Computed values

Al1 Mn2 O6 Rb1 in No. 1; r²SCAN+rVV10; shear modulus 39 GPa; tensile modulus 101 GPa
Ni1 O3 V1 in No. 63; r²SCAN+U; formation energy from the elements -1.93 eV atom⁻¹
CoZrF6 in Amm2; r²SCAN+U; formation energy from the elements -3.31 eV atom⁻¹
Bi11 Mg9 Pm1 Zn6 in No. 1; r2SCAN meta-GGA (remark: 4f levels left out); calculated band gap 0.00 eV
Fe1 Na1 O8 Se2 in No. 12; r2SCAN meta-GGA; D_calc 3.78 g/cm^3; E_compound − E_competing phases -25 meV/atom; cohesive energy of the solid 3.90 eV atom⁻¹
Mn1 Pt2 Ti1 in No. 225; r2SCAN meta-GGA (remark: the magnetic order is undecided); largest atom-resolved magnetic moment 4.13 μ_B; saturation magnetization 0.00 T; unsigned degree of spin polarisation at E_F 0.0 %; energy change from FM to the most stable non-FM ordering -4 meV per magnetic atom
Au1 Hg2 O4 Tl1 in No. 87; rev-vdW-DF2; D_calc 9.71 g/cm^3; E_compound − E_competing phases 119 meV/atom
KAuSe2 in Pmmm; HSE06 hybrid DFT; calculated band gap 0.50 eV
B1 Nb6 Si1 in No. 38; r2SCAN meta-GGA; volume 16.1 Å3/atom
Rb2CuP3S9 in P1; r²SCAN, on the structure from HSEsol; ε_∞ (r2SCAN) 3.57
Cu1 Mn1 O6 W1 in No. 4; r2SCAN meta-GGA; largest atom-resolved magnetic moment 2.42 μ_B; saturation magnetization 0.00 T; energy change from FM to the most stable non-FM ordering -29.7 meV per magnetic atom
RbAlF₄ (rubidium tetrafluoroaluminate) in No. 123; r2SCAN meta-GGA; volume 14.2 Å3/atom; vs experiment: RbAlF4 (P4/mbm): volume 13.75 Å³/atom (diffraction)
As6 Ba3 Mn9 Sb2 in No. 44; r²SCAN+rVV10; largest atom-resolved magnetic moment 4.23 μ_B; saturation magnetization 0.12 T; energy change from FM to the most stable non-FM ordering -397 meV per magnetic atom
Pb1 Po4 Th1 Tl2 in No. 10; r²SCAN+rVV10; D_calc 9.15 g/cm^3; E_compound − E_competing phases 5 meV/atom; cohesive energy of the solid 3.60 eV atom⁻¹
Cs1 Rb1 S2 in No. 44; r2SCAN meta-GGA; volume 40.5 Å3/atom
epsilon-triiron nitride; r2SCAN meta-GGA; D_calc 7.40 g/cm^3; cohesive energy of the solid 4.69 eV atom⁻¹; D(E_F) 0.604 per eV per atom; vs experiment: density 7.36 g/cm³